Computed values

[PET-OMat-S+D3(BJ) (machine-learned potential)] GeS₂ in P4₂/nmc: atomic volume = 21.6 A^3/atom [measured: GeS2 (I-42d): volume 22.88 Å³/atom (diffraction)]
[rev-vdW-DF2] PdGa in Pm3̄m: atomic volume = 15.0 A^3/atom [measured: PdGa (P213): volume 14.68 Å³/atom (295 K, diffraction)]
[HSE06] Ca2Eu2As2O in I4/mmm, 1 + 1 superlattice: atomic volume = 24.2 A^3/atom
[PBEsol] CrRh₅ in P4/mmm: atomic volume = 13.1 A^3/atom
[r2SCAN] YInO₃ in P6₃/mmc: atomic volume = 14.2 A^3/atom [measured: YInO3 (P63cm): volume 13.86 Å³/atom (diffraction)]
[HSE06] Ru₂Al₃ in I4/mmm: atomic volume = 13.4 A^3/atom
[PET-OMAD-S (machine-learned potential)] IrGa₂ in C2/m: atomic volume = 15.2 A^3/atom [measured: IrGa2 (Cmcm): volume 15.32 Å³/atom (diffraction)]
[PBEsol+D3] Sr₂BiBr in R3̄m: atomic volume = 34.9 A^3/atom
[PBEsol] TiMo in Pmmm, 1 + 1 superlattice: atomic volume = 15.7 A^3/atom
[PET-OMat-S (machine-learned potential)] ordered KAu₂As₀.₅P₀.₅ in I4̄, superlattice, 1/1 stacking: atomic volume = 33.1 A^3/atom
[PET-OMAD-S (machine-learned potential)] CsKCAs₂ in C2/m, superlattice, 2/2 stacking: atomic volume = 35.2 A^3/atom
[MACE-MPA-0 (machine-learned potential)] CoCu3 in I4/mmm: atomic volume = 11.8 A^3/atom
[HSE06] SnSb in Pmna, superlattice, 4/4 stacking: atomic volume = 28.0 A^3/atom [measured: SnSb (Fm-3m): volume 28.79 Å³/atom (diffraction)]
[PET-MAD-S 1.6 (machine-learned potential)] PbSn₂S₂Te in Cmc2₁: atomic volume = 30.9 A^3/atom
[PBEsol] PuGa₂ in P6/mmm: atomic volume = 19.2 A^3/atom
[SevenNet-0+D3(BJ) (machine-learned potential)] ordered Ga₀.₅Al₀.₂₅In₀.₂₅Se₀.₅S₀.₅ in P3m1, superlattice, 2/2 stacking: atomic volume = 24.1 A^3/atom
[BEEF-vdW] Ta₃Au in P4/mmm: atomic volume = 18.2 A^3/atom [measured: Ta3Au (Pm-3n): volume 17.78 Å³/atom (diffraction)]
[HSE06] Ni₃Pd₃Cd₂ in P3̄m1, superlattice, 2/2 stacking: atomic volume = 14.9 A^3/atom
[r2SCAN] ordered PbCd₀.₅Hg₀.₅S₁.₅Se₀.₅ in R3m, superlattice, 1/1 stacking: atomic volume = 24.2 A^3/atom
[HSE06] β-Cu₃Ti: atomic volume = 12.9 A^3/atom
[PET-OMat-S (machine-learned potential)] Heusler Co2MnSi in Fm-3m: atomic volume = 11.2 A^3/atom [measured: volume 11.09 Å³/atom (diffraction)]
[PBEsol] InAl2NP2 in P3m1: atomic volume = 18.6 A^3/atom
[PBEsol] D0a TaNi₃: atomic volume = 11.9 A^3/atom [measured: volume 12.34 Å³/atom (diffraction)]
[r2SCAN] BaSrAu3Al4As in Pmm2, 1 + 1 superlattice: atomic volume = 22.0 A^3/atom
[r2SCAN] rock-salt PbSe in Fm-3m: atomic volume = 29.5 A^3/atom [measured: volume 28.45 Å³/atom (120 K, diffraction)]
[PBEsol] Al₃BiTe₂ in I4/mmm: atomic volume = 24.6 A^3/atom
[r2SCAN] Hf₂Zr₄Pt₃Rh₃ in Pmmn, superlattice, 2/2 stacking: atomic volume = 18.4 A^3/atom
[MACE-MPA-0 (machine-learned potential)] MoPt₂Pd₂ in C2/m: atomic volume = 15.3 A^3/atom
[PET-OMat-S (machine-learned potential)] Hf2NiCu3AlGa in P3m1, 2 + 2 superlattice: atomic volume = 15.0 A^3/atom
[PBEsol] BaSr₂TeSeS in P1, superlattice, 1/1 stacking: atomic volume = 32.6 A^3/atom
[PBEsol] NaRhSe2 in R-3m: atomic volume = 20.1 A^3/atom
[r2SCAN] monoclinic BaBiO3 in C2/m: atomic volume = 16.6 A^3/atom [measured: volume 16.35 Å³/atom (diffraction)]